{"compound": "α-tin monoselenide", "space_group": "Pnma", "system": "+1.2% shear strain between [001] and [100]", "method": "HSE06@PBE", "remark": "doubtful: the step to a band edge, which was taken from another method's bands, may not hold here", "theoretical smallest direct gap [eV]": 1.370, "lab value": "unstrained SnSe (orthorhombic (GeS-type, Pnma)): smallest direct gap = 1.07 eV (single crystal, 20 K, photoreflectance)"}
{"compound": "monoclinic Bi₂Sb₂Se₃Te₃", "space_group": "Cm", "system": "-2% uniaxial strain along [010]", "method": "HSE06@PBE", "theoretical smallest direct gap [eV]": 0.429}
{"compound": "monoclinic In₂GeSiO₇", "space_group": "Cm", "method": "HSE06", "theoretical smallest direct gap [eV]": 4.335}
{"compound": "Sb2Se2Te", "space_group": "R-3m", "system": "+3% biaxial strain in the (0001) plane", "method": "GW (G0W0@PBE)", "theoretical smallest direct gap [eV]": 0.252}
{"compound": "CdMgTe2", "space_group": "P3m1", "system": "+1.6% biaxial strain in the (0001) plane, other dimensions held", "method": "HSE06@PBE", "theoretical smallest direct gap [eV]": 1.997}
{"compound": "TaO2F", "space_group": "P4/mmm", "method": "GW (G0W0@PBE)", "theoretical smallest direct gap [eV]": 4.223, "lab value": "TaO2F (Pm-3m): optical gap = 4.1 eV (powder, diffuse reflectance)"}
{"compound": "BiSbCl3I3", "space_group": "P3", "method": "HSE06@PBE", "theoretical smallest direct gap [eV]": 2.877}
{"compound": "zinc-blende AlP", "space_group": "F-43m", "method": "HSE06", "theoretical smallest direct gap [eV]": 4.340, "lab value": "smallest direct gap = 3.63 eV (zincblende, 4 K, optical)"}
{"compound": "Li3Sb", "space_group": "Fm-3m", "method": "revPBE+D3(BJ)", "theoretical smallest direct gap [eV]": 2.949, "lab value": "Li3Sb (Fm-3m): smallest direct gap = 3.1 eV (film, optical)"}
{"compound": "monoclinic Zn₂AsBr", "space_group": "P2", "method": "HSE06@PBE", "theoretical smallest direct gap [eV]": 1.216}
{"compound": "hexagonal MgCdSe₂", "space_group": "P6₃mc", "system": "on the lattice of MgZnSe2", "method": "HSE06@PBE", "theoretical smallest direct gap [eV]": 2.443}
{"compound": "orthorhombic InGaAlP₃", "space_group": "Imm2", "method": "HSE06", "theoretical smallest direct gap [eV]": 2.215}
{"compound": "tetragonal Al₅PAs₄", "space_group": "I-4", "system": "-4.5% biaxial strain in the (001) plane, other dimensions held", "method": "PBE", "theoretical smallest direct gap [eV]": 1.670}
{"compound": "tetragonal Cd₅Se₂Te₃", "space_group": "I-4m2", "system": "at 1 GPa", "method": "PW91", "theoretical smallest direct gap [eV]": 0.449}
{"compound": "Ge3Si13", "space_group": "Pm", "method": "PBE0@PBE", "theoretical smallest direct gap [eV]": 1.890}
{"compound": "rhombohedral Mg₂Zn₃Se₅", "space_group": "R3m", "method": "HSE06", "theoretical smallest direct gap [eV]": 2.539}
{"compound": "rhombohedral potassium bismuthate", "space_group": "R-3c", "method": "PBE0@PBE", "remark": "doubtful: the step to a band edge, which was taken from another method's bands, may not hold here", "theoretical smallest direct gap [eV]": 1.124}
{"compound": "cubic Tl₃NbSe₄", "space_group": "I-43m", "method": "HSE06", "theoretical smallest direct gap [eV]": 2.868}
{"compound": "trigonal WSeTe", "space_group": "P3m1", "method": "HSE06", "theoretical smallest direct gap [eV]": 1.096}
{"compound": "trigonal InGa₂BN₄", "space_group": "P3m1", "system": "on the lattice of InAl2BN4", "method": "B3LYP", "theoretical smallest direct gap [eV]": 2.746}
{"compound": "Cd2ZnCl6", "space_group": "P-3m1", "method": "HSE06@PBE", "theoretical smallest direct gap [eV]": 4.907}
{"compound": "monoclinic CdHgZnSe₃", "space_group": "Cm", "method": "HSE06@PBE", "theoretical smallest direct gap [eV]": 0.949}
{"compound": "SrCaGa2H2F8", "space_group": "I4/mmm", "system": "+2% biaxial strain in the (100) plane", "method": "PBEsol", "theoretical smallest direct gap [eV]": 4.360}
{"compound": "orthorhombic Ba₂ScNbO₆", "space_group": "Pmm2", "method": "r²SCAN+rVV10", "theoretical smallest direct gap [eV]": 1.879}